{"formula": "α-quartz SiO2", "case": "under uniaxial strain of +2.4% in the [0001] direction", "lab value": "unstrained SiO2 (P42/mnm): optical gap = 8.75 eV (single crystal, 290 K, optical absorption threshold)", "xc": "GW (G₀W₀@PBE)", "calculated Eg (direct) [eV]": 9.141}
{"formula": "19H-SiC", "case": "+1% biaxial strain parallel to (10-10), zero out-of-plane strain", "lab value": "unstrained SiC (cubic, F-43m): smallest direct gap = 6.0 eV (300 K)", "xc": "RPBE", "calculated Eg (direct) [eV]": 3.123}
{"formula": "In3GaAsSb3", "sg": "#25", "case": "under uniaxial strain of -0.8% in the [010] direction", "xc": "GGA-PBEsol", "cell parameter a [Å]": 4.466, "unit-cell edge length b [Å]": 4.432, "lattice parameter c [Å]": 12.68, "crystallographic density Dx [g cm⁻³]": 5.654, "mean NN distance [Å]": 2.704, "minimum first-shell distance around Sb [Å]": 2.665}
{"formula": "IrCoAl2", "sg": "#123", "xc": "GGA-PBE", "enthalpy of formation [eV per atom]": -0.78}
{"formula": "LiNa5S6", "sg": "#38", "xc": "HSE06@PBE", "calculated bandgap energy [eV]": 1.72}
{"formula": "fluorite IrO2", "xc": "GGA-PBE", "electronic density of states near the Fermi level (within about 0.2 eV) [states/eV per atom]": 0.464, "⟨vF⟩ [10⁵ m/s]": 4.585}
{"formula": "W3MoSe4Te4", "sg": "#6", "case": "under +3.6% shear between [001] and [010]", "xc": "r2SCAN+rVV10", "ΔE vs. the undeformed cell [meV/atom]": 1.351, "τ [GPa]": 0.485}
{"formula": "Ti2GaAl", "sg": "P4/mmm", "case": "+4.5% uniaxial strain along [110]", "xc": "r²SCAN", "electronic density of states near the Fermi level (within about 0.2 eV) [states/eV per atom]": 0.757, "⟨vF⟩ [10⁵ m/s]": 3.864}
{"formula": "TiCo2Al2", "sg": "#139", "case": "under biaxial strain of -1% in the (001) plane", "xc": "PET-OMat-S (machine-learned potential)", "cell volume per atom [Å^3/atom]": 13.3}
{"formula": "NiCd3", "sg": "Pm-3m", "xc": "PET-OMat-S (machine-learned potential)", "enthalpy of formation [eV per atom]": 0.07}
{"formula": "Cd2STe", "sg": "#156", "case": "P3m1 ordering, 12% unlike pairs", "xc": "HSE03", "remark": "doubtful: it includes the strain energy of another functional's geometry", "energy relative to the P3m1 ordering with 25% unlike pairs [meV/atom]": -1.138}
{"formula": "Pt2Si", "sg": "#189", "case": "under biaxial strain of +1.2% in the (0001) plane", "xc": "PW91", "electronic density of states near the Fermi level (within about 0.2 eV) [states/eV per atom]": 0.202, "ΔE vs. the undeformed cell [meV/atom]": 1.770, "mean in-plane stress σ∥ (positive = tensile) [GPa]": 1.940}